| crystal | space group | case | theory | remark | result | observed |
|---|---|---|---|---|---|---|
| Al₅PAs₂Sb₂ | Cm | - | MACE-MPA-0 (machine-learned potential) | - | G_VRH 31.40 GPa; Young's modulus (Voigt–Reuss–Hill average) 81.69 GPa | - |
| kagome FeGe | - | under +3.6% shear between [0001] and [11̄00] | WC | - | magnetic moment 0.6 μB/atom | unstrained FeGe (cubic B20, P213): saturation moment per atom = 0.5 μB |
| SnNiPF | P4/mmm | at 8 GPa | LDA (VWN) | - | N(E) within ~0.2 eV of EF 0.954 states/eV per atom; mean carrier speed at the Fermi energy 2.511 10⁵ m/s; spin polarization P close to the Fermi level -73.51 %; maximum atom-resolved spin moment 0.585 μB | - |
| VSnSe4 | P2/m | -4.5% uniaxial strain along [010], other dimensions held | PBE+rVV10L | - | N(E) within ~0.4 eV of EF 0.515 states/eV per atom; maximum atom-resolved spin moment 1.012 μB | - |
| AlZr₃N | Cmcm | - | revTPSS | - | V/N 17 Å³ per atom | - |
| Ti₂TaHfO₈ | Pmmm | (001) in-plane biaxial strain of +1%, no out-of-plane cell relaxation | DFT (r2SCAN) | - | N(E) within ~0.4 eV of EF 0.362 states/eV per atom; spin polarization P close to the Fermi level 57.67 %; maximum atom-resolved spin moment 0.497 μB; strain energy 3.960 meV/atom; mean in-plane normal stress in the tension-positive convention 5.923 GPa | - |
| Ba2TiSnO6 | P4/mmm | -2.4% biaxial strain in the (100) plane, other dimensions held | DFT (PBE) | - | strain energy 19.93 meV/atom; mean in-plane normal stress in the tension-positive convention -9.858 GPa | - |
| NiSi2 | Fm-3m | - | DFT (PBE) | - | cell parameter a 5.451 Å; ρ 4.712 g/cc; average distance from each atom to its closest neighbor 2.360 Å; d_min(Ni–any atom) 2.360 Å | a = 5.416 Å (cubic), density = 4.89 g/cm³ (cubic) |
| ordered Mo₀.₂₅W₀.₇₅O₂ | - | two-dimensional structure | HSEsol | - | calculated electronic band gap 1.9 eV | - |
| pyrochlore Sn₂Lu₂O₇ | - | - | DFT (PBE) | - | calculated minimum direct band gap 2.832 eV | - |
| lonsdaleite-type Sn | - | - | DFT (PBEsol) | - | elastic stiffness c44 18.80 GPa | - |
| CoMnOS | Cm | under uniaxial strain of +2% in the [010] direction, other dimensions fixed | DFT (PBE) | - | average distance from each atom to its closest neighbor 2.012 Å; minimum first-shell distance around Mn 2.001 Å; distance from Mn to its farthest first-shell neighbor 2.122 Å | - |
| ordered AlAs₀.₅Sb₀.₅ | R3m | - | DFT (PBE) | - | ρ 3.890 g/cc; average distance from each atom to its closest neighbor 2.540 Å; cell parameter a 4.226 Å; c-axis length 20.75 Å; average distance from the Al site to its 4 nearest neighbors 2.592 Å | - |
| ordered CdS₀.₆Se₀.₄ | R3m | (112̄0) plane strained biaxially by -0.5% | DFT (PBEsol) | - | electron effective mass m* 0.08 m_e | - |
| Ga₂CuAgSe₄ | I4̄ | (001) in-plane biaxial strain of +2%, no out-of-plane cell relaxation | DFT (PBEsol) | - | average distance from each atom to its closest neighbor 2.472 Å; minimum first-shell distance around Ga 2.465 Å; distance from Ga to its farthest first-shell neighbor 2.481 Å | - |
| Ca₂Si₃C | R32 | - | DFT (PBEsol) | - | N(E) within ~0.4 eV of EF 0.303 states/eV per atom | - |
| TiGe | P63/mmc | - | DFT (PBE) | - | N(E) within ~0.2 eV of EF 0.304 states/eV per atom | - |
| Cd₂Ge₂N₃Cl₃ | R3 | - | SevenNet-0 (machine-learned potential) | - | V/N 17 Å³ per atom | - |
| VNbMo2O10 | P4mm | - | DFT (PBE) | - | V/N 15 Å³ per atom | - |
| Mg2OsH6 | Fm-3m | +3% biaxial strain in the (111) plane | revPBE | - | calculated minimum direct band gap 3.307 eV | - |
| YLiTe₂ | R3m | - | PET-OMat-S (machine-learned potential) | without LO-TO splitting | maximum zone-center phonon frequency (no LO-TO splitting) 261 1/cm | - |
| GaAlPSb | Pmm2 | - | DFT (PBE) | - | calculated minimum direct band gap 0.398 eV | - |
| La2TiRuO6 | P4/mmm | - | DFT (PBEsol) | - | E_form -2.7 eV atom⁻¹ | - |
| Al3AsSb2 | P3m1 | -2% biaxial strain in the (10-10) plane | DFT (PBEsol) | without LO-TO splitting | maximum zone-center phonon frequency (no LO-TO splitting) 366 1/cm | - |